Calculated properties

Calculations on ZnPbPAs (space group R3m) with GGA-PBE yield a near-Fermi-level density of states (DOS, window half-width ≈ 0.2 eV) of 0.187 states/eV per atom and an average electron speed at the Fermi level of 4.654 10⁵ m/s.
Calculations on ordered CuS0.5Se0.5 (space group P3m1) (+1.5% uniaxial strain along [0001]) with r²SCAN+D4 yield a near-Fermi-level density of states (DOS, window half-width ≈ 0.4 eV) of 0.342 states/eV per atom.
Calculations on FeMnCdPb (space group P4mm) with GGA-PBEsol yield a net magnetic moment μ of 1.5 μB per atom.
Calculations on YHg (space group R-3m) with rSCAN (remark: doubtful: it includes the strain energy of another functional's geometry) yield a ΔH_f of -0.5 eV per atom.
With GGA-PBEsol, we obtain for Sr2RuNbO6 (space group P4/mmm) (at 4.5 GPa) (remark: doubtful) a near-Fermi-level density of states (DOS, window half-width ≈ 0.2 eV) of 0.276 states/eV per atom, a spin polarisation near the Fermi level of -1.82 % and a largest single-site spin moment (m_max) of 0.410 Bohr magnetons.
With SevenNet-l3i5 (machine-learned potential), we obtain for Sc5Al2N7 (space group C2/m) a mean atomic volume of 11 Å³ per atom.
With SevenNet-l3i5 (machine-learned potential), we obtain for Hf2CN (space group Pm) a ΔH_f of -1.5 eV per atom.
With GGA-PBEsol, we obtain for VCo2NiSi2 (space group P21/m) (+0.5% uniaxial strain along [001]) a longest Co bond length in the first coordination shell of 2.758 angstrom and a mean strain normal to the load axis of -0.191 %.
With GGA-PBE, we obtain for LaB6 (space group Pm-3m) a mean atomic volume of 10 Å³ per atom. When LaB6 (Pm-3m) is measured, the volume is 10.26 Å³/atom (diffraction).
Calculations on Ba2MnGaO5 (space group Ima2) with PBE+U yield a mean atomic volume of 15 Å³ per atom.
With GGA-PBEsol, we obtain for CoNi2B3 (space group C2/m) (at 3 GPa) a near-Fermi-level density of states (DOS, window half-width ≈ 0.4 eV) of 0.366 states/eV per atom.
With optB88-vdW, we obtain for AgInTcCl6 (space group R3) a near-Fermi-level density of states (DOS, window half-width ≈ 0.2 eV) of 0.850 states/eV per atom.